LDA gives rhombohedral PbSnSi2 (space group R3m) a DOS within ~0.4 eV of E_F of 0.220 states/eV per atom.

rVV10 predicts that Pt3Se4Te2 (space group C2/m) has a DOS within ~0.4 eV of E_F of 0.346 states/eV per atom, a VRH shear modulus G of 28.57 GPa, a Young's modulus E in the Hill approximation of 72.86 GPa, a ν_H of 0.275, a speed of sound (longitudinal, polycrystalline) of 3.186 km s⁻¹ and a transverse acoustic velocity v_T in polycrystalline form of 1.775 km s⁻¹.

r2SCAN predicts that monoclinic NaHS (space group P21/m) has an ε_s of 7.3.

LAK predicts that rhombohedral RbSe3Br (space group R3m) (remark: doubtful) has a hole effective mass m_h* harmonically averaged over directions of 2.560 m_0.

r2SCAN+rVV10 gives ScAl3N4 (space group P3m1) (-0.5% biaxial strain in the (0001) plane) a total energy per atom referenced to zero strain of 0.682 meV per atom and a direction-averaged in-plane stress σ_ip (positive for tension) of -1.889 GPa.

HSE06 gives rhombohedral TaLaSr2O6 (space group R-3) a calculated lowest direct band-gap energy E_dir of 5.487 eV.

LDA predicts that orthorhombic MgSe2 (space group Pnnm) has a volume per atom of 22.1 Å³/atom.

HSE06 predicts that monoclinic Ga3Ca2Si (space group Cm) has an enthalpy of formation of -0.43 eV/atom.

r2SCAN+D3(BJ) gives rhombohedral Sn3ZrSe8 (space group R-3m) a volume per atom of 26.6 Å³/atom.

HSE06 gives Ge9C (space group R3m) (+0.8% uniaxial strain along [0001]) a DOS within ~0.2 eV of E_F of 0.052 states/eV per atom, a total energy per atom referenced to zero strain of 0.736 meV per atom and a σ_uniaxial (tensile > 0) of 1.412 GPa.

r2SCAN+rVV10 predicts that monoclinic Pb4Br4ICl3 (space group Cm) has an average distance from I to its 3 nearest neighbors of 3.187 Å and an average distance from Cl to its 3 nearest neighbors of 2.940 Å.

PBEsol gives Sc3Rh2 (space group P-3m1) a lowest optical-branch frequency at the BZ center (negative for an imaginary mode) of 130.9 cm^-1.

PBEsol gives orthorhombic AlB4N5 (space group Imm2) (-1% (001) biaxial strain) a volume per atom of 6.6 Å³/atom.

PBEsol gives alpha-KBH4 (space group F-43m) a volume per atom of 11.7 Å³/atom. Experimentally, KBH4 (P42/nmc) has a volume of 12.01 Å³/atom (diffraction).

PET-MAD-S 1.6+D3(BJ) (machine-learned potential) gives rhombohedral Sb2Se2Te (space group R3m) a volume per atom of 28.9 Å³/atom. Experiment gives Sb2Se2Te (R3m) a volume of 28.79 Å³/atom (diffraction).

r2SCAN+D3(BJ) gives trigonal PbCdSeTe (space group P3m1) (under 3 GPa pressure) a lowest optical-branch frequency at the BZ center (negative for an imaginary mode) of 10.06 cm^-1.

HSE06 gives orthorhombic Li3ClI2 (space group Imm2) (+1.5% (001) biaxial strain) a calculated lowest direct band-gap energy E_dir of 5.300 eV.

HSEsol predicts that SrCaZn (space group P4/nmm) (remark: without LO-TO splitting) has a highest optical phonon frequency at Γ of 214 cm^-1.

AM05 gives monoclinic Cd2Cu4SiGeS8 (space group Pm) a calculated lowest direct band-gap energy E_dir of 0.756 eV.

PBEsol gives Ti2Sn2O7 (space group C2/m) an effective mass of electrons of 0.18 m_0.

TM gives hexagonal Zr2Hf (space group P6/mmm) (-0.5% (0001) biaxial strain) a DOS within ~0.2 eV of E_F of 0.738 states/eV per atom, a Fermi velocity averaged over the Fermi surface of 3.717 10⁵ m/s, a total energy per atom referenced to zero strain of 0.925 meV per atom and a direction-averaged in-plane stress σ_ip (positive for tension) of -1.278 GPa.

HSE06 predicts that MnSn4 (space group Fmmm) has a DOS within ~0.4 eV of E_F of 0.451 states/eV per atom and a maximum site-projected spin moment of 4.180 μB.

HSE06 predicts that RaCd2Sb2 (space group P-3m1) (at 4 GPa) has a calculated lowest direct band-gap energy E_dir of 0.727 eV.

PBEsol gives rhombohedral AlCuPdBa (space group R3m) (remark: without LO-TO splitting) a highest optical phonon frequency at Γ of 294 cm^-1.

PET-OMat-S (machine-learned potential) gives tetragonal In2LiSbS2 (space group I-4m2) (remark: without LO-TO splitting) a highest optical phonon frequency at Γ of 334 cm^-1.

SG4 predicts that LiYTe2 (space group P-3m1) has a lowest optical-branch frequency at the BZ center (negative for an imaginary mode) of 94.23 cm^-1, an average electronic part of the relative permittivity of 10.42 and a long-wavelength refractive index n_∞ averaged over polarisation directions of 3.228.

r2SCAN predicts that monoclinic Ga2Na2OSe3 (space group C2) (uniaxial strain ε = +1% along [010]) has a d_max from Se to its first coordination shell of 2.427 Å and a mean ε_trans of -0.399 %.

HSE06 gives triclinic Zn4HgTe3S2 (space group P1) a calculated band gap E_g of 1.88 eV.

r2SCAN-L predicts that orthorhombic GaTi3C (space group Cmcm) (uniaxial strain ε = -1.6% along [001]) has a DOS within ~0.2 eV of E_F of 0.663 states/eV per atom.

vdW-DF-cx predicts that orthorhombic Ga2InAuBa (space group Imm2) has an enthalpy of formation of -0.57 eV/atom.

PBEsol gives hexagonal InGaO3 (space group P63/mmc) (at 3 GPa) a lowest optical-branch frequency at the BZ center (negative for an imaginary mode) of 83.56 cm^-1.

r2SCAN predicts that tetragonal HfCo2Si2 (space group I4/mmm) (-2% (110) biaxial strain) has an a-axis lattice constant of 3.686 Å, a unit-cell edge length c of 9.363 Å, a density of 9.210 g cm⁻³, an average nearest-neighbour interatomic distance of 2.320 Å, a distance from hafnium to the closest atom in its first coordination shell of 2.805 Å and a d_max from Hf to its first coordination shell of 2.979 Å.